First-principles data

Crystal	Symmetry	Case	Functional	Remark	Result	experimental value
tetragonal Cs₂SnBrClI₄	I4mm, no. 107	neutral chlorine interstitial, supercell of 36 atoms	r²SCAN	-	net spin magnetization integrated over the cell 0.924 μ_B; maximum site-projected spin moment 0.203 μ_B	-
perovskite BaZrS₃	-	-	PET-OMat-S (machine-learned potential)	-	enthalpy of formation -1.83 eV atom⁻¹	-
cubic AgCuNiSn(110) slab	F4̄3m, no. 216	film 8.9 angstroms in thickness	DFT-LDA	doubtful: it includes the strain energy of another functional's geometry	surface energy per unit area 1.17 J/m2	-
rhombohedral PbSi₃	R3m, no. 160	-	revTPSS	-	density of electronic states g(E) within roughly 0.4 eV on either side of the Fermi level 0.136 states/eV per atom	-
trigonal ordered Cd₀.₅Zn₀.₅S(112̄0) slab	P3m1, no. 156	film 7.9 angstroms in thickness	r²SCAN	-	valence band maximum below the vacuum level 6.38 eV	-
cubic CuGaAl(110) slab	F4̄3m, no. 216	film 10.1 angstroms in thickness	GGA-PBEsol	-	avg. NN distance rNN 2.480 angstrom; vertical distance between the film's topmost and bottommost nuclei 8.202 angstrom; smallest interatomic separation 2.468 angstrom	-
WMoS4	Pmmn	-	r2SCAN+D3(BJ)	doubtful	electron effective mass m* 0.69 mₑ	-
rhombohedral MgAu₂TiGe₂	R3m, no. 160	-	GGA-PBEsol	-	unit cell dimension a 4.286 angstrom; lattice parameter c 21.25 angstrom	-
hexagonal InTe	P6₃/mmc, no. 194	lead incorporated on the indium sublattice, substituted fraction x = 1/16	r2SCAN+rVV10	doubtful: the moment doesn't fit the electron count, so bands are partly filled on this k-mesh	net spin magnetization integrated over the cell 0.556 μ_B; maximum site-projected spin moment 0.069 μ_B	-
tetragonal SrN₂	I4/mmm, no. 139	neutral strontium vacancy defect, supercell of 24 atoms	r2SCAN+D3(BJ)	-	density of electronic states g(E) within roughly 0.4 eV on either side of the Fermi level 0.507 states/eV per atom	-
orthorhombic Ta₃HfTi₄Si₈	Pmm2, no. 25	-	r²SCAN	doubtful: it includes the strain energy of another functional's geometry	enthalpy of formation -0.39 eV atom⁻¹	-
orthorhombic RbCuBr₃(010) slab	Pbcn, no. 60	film 6.1 angstroms in thickness	DFT-LDA	not the ground state; doubtful	electron work function 5.06 eV	-
cubic LiMgPtSn	F4̄3m, no. 216	-	GGA-PBEsol	-	volume per atom 16.5 A^3/atom	volume 16.36 Å³/atom (diffraction)
orthorhombic NiGe(001) slab	Pnma, no. 62	film 8.6 angstroms in thickness	PET-OMAD-S (machine-learned potential)	-	surface energy per unit area 1.48 J/m2	-
GaSb	-	slab model of the (110) surface, slab thickness of about 9 Å	GGA-PBEsol	-	electron affinity 4.05 eV	-
monoclinic VBrCl	Cm, no. 8	neutral bromine vacancy defect, supercell of 36 atoms	HSE	-	calculated electronic gap between occupied and empty levels 2.076 eV; net spin magnetization integrated over the cell 1 μ_B; maximum site-projected spin moment 2.538 μ_B	-
InGa2N3	P3m1	-	DFT-LDA	-	unit cell dimension a 3.262 angstrom; lattice parameter c 8.067 angstrom	-
monoclinic AgP₂(001) slab	P2₁/c, no. 14	film 10.7 angstroms in thickness	HSE06+D3(BJ)	doubtful: the step to a band edge, which was taken from another method's bands, may not hold here	calculated direct gap Eg,dir 0.501 eV	-
Heusler MnNi₂Sb(110) slab	Fm3̄m, no. 225	film 6.3 angstroms in thickness	GGA-PBEsol	-	electron work function 4.55 eV	-
orthorhombic ScCoRh	Imma, no. 74	-	GGA-PBE	-	density of electronic states g(E) within roughly 0.4 eV on either side of the Fermi level 1.075 states/eV per atom; DOS spin polarization near EF -22.21 %	-
orthorhombic CdHgMgZnSe₄	Aem2, no. 39	-	GGA-PBE	-	electron effective mass m* 0.07 mₑ	-
monoclinic SnGe₄STe₄(010) slab	Cm, no. 8	film 8.4 angstroms in thickness	GGA-PBE	-	surface energy per unit area 0.19 J/m2	-
rhombohedral ZnCl₂	R3̄m, no. 166	isolated sheet, 3L	rev-vdW-DF2	-	calculated direct gap Eg,dir 4.186 eV	-
rhombohedral Li₃Ga₂	R3̄m, no. 166	-	r2SCAN+D3(BJ)	-	enthalpy of formation -0.37 eV atom⁻¹	-
Cu3Au-type MnPt₃	-	-	optB86b-vdW	-	net magnetization 1.05 μ_B/atom	saturation moment per atom 1.01 μB
monoclinic InGa₃B₂P₆	C2, no. 5	-	MACE-MPA-0 (machine-learned potential)	-	Hill-averaged shear modulus GH 41.58 GPa; E_VRH 106.0 GPa; ω_max(Γ) of the simulation cell 479.6 cm^-1; isotropic Poisson ratio (VRH) 0.275; estimated Vickers hardness (empirical correlation) 6.279 GPa; longitudinal wave speed cL in a polycrystal 5.739 km s⁻¹	-
NaCl-type ScP(001) slab	-	film 13.3 angstroms in thickness	DFT-LDA	-	surface energy per unit area 0.99 J/m2	-
triclinic HfTiZr₂O₈	P1, no. 1	-	DFT-LDA	doubtful	mh* (harmonic average over directions) 3.343 mₑ	-
orthorhombic Na₄Au₂CSe	Amm2, no. 38	tellurium incorporated on the selenium sublattice, substituted fraction x = 1/4	GGA-PBEsol	-	unit cell dimension a 6.325 angstrom; b 8.722 angstrom; lattice parameter c 6.197 angstrom; average bond length at the dopant site (6 nearest neighbors) 3.001 angstrom; change in average atomic volume 6.144 %	-
defect chalcopyrite CdIn2Te4	I-4	neutral In-on-Cd antisite, 35-atom cell, from the pure elements	PET-OMat-S+D3(BJ) (machine-learned potential)	-	formation energy 0.19 eV	-
Ir₂P	-	slab model of the (111) surface, t ≈ 10 Å, outermost Ir atoms replaced with Ru	GGA-PBE	-	avg. NN distance rNN 2.400 angstrom; thickness between the outermost atoms 7.902 angstrom; nearest-neighbour separation between a substitutional atom and the host film 2.396 angstrom	-
tetragonal Al₃As₂Sb	I4̄m2, no. 119	neutral aluminum antisite on the arsenic site, pure-element reservoirs, 30-atom supercell	LAK	doubtful: it includes the strain energy of another functional's geometry	formation energy 3.84 eV	-